[HSE06] CaTa4O11 (P6322): theoretical band gap = 5.16 eV [experiment: band gap 4.5 eV (optical transmission)]
[r²SCAN] YCrO4 (I41/amd): unit cell dimension c = 6.245 Å [experiment: a = 7.112, c = 6.251 Å (diffraction)]
[r²SCAN] cubic Cl₃CsSn (No. 221): cell volume per atom = 34.5 A^3/atom [experiment: volume 33.35 Å³/atom (diffraction)]
[BEEF-vdW] Ni2NbSn (Fm-3m): speed of sound for longitudinal waves = 4.89 km s⁻¹, transverse sound velocity = 2.05 km s⁻¹, ΘD = 267 K [experiment: Debye temperature 206 K (calorimetric, low-temperature specific heat)]
[r2SCANh] 312 MAX phase C₂GeTi₃: aggregate shear modulus = 145 GPa, orientation-averaged Young's modulus = 348 GPa, orientation-averaged Poisson's ratio = 0.199, elastic stiffness coefficient c11 = 393 GPa, elastic stiffness coefficient c12 = 101 GPa, elastic stiffness coefficient c13 = 97.6 GPa [experiment: shear modulus 142 GPa, Young's modulus 340 GPa, Poisson's ratio 0.19]
[PBE] Ag2In2GeSe6 (Cc): cell volume per atom = 27.8 A^3/atom [experiment: volume 25.76 Å³/atom (diffraction)]
[r2SCAN+D4] LiBa4Ta3O12 (P63mc): unit-cell edge length a = 5.787 Å, unit cell dimension c = 19.102 Å [experiment: a = 5.802, c = 19.085 Å (8H perovskite)]
[optB88-vdW] LiN₃ (No. 12): cell volume per atom = 10.7 A^3/atom